Computed values

crystal  symmetry  system  experiment  method  result
MgZnPbSnS₄  P2/m  -  -  LDA  calculated E_gap 0.0 eV
trigonal Se  P3₁21  +3% uniaxial strain along [0001]  unstrained Se (P3221): volume 27.10 Å³/atom (diffraction)  r²SCAN+rVV10  volume 27 Å3/atom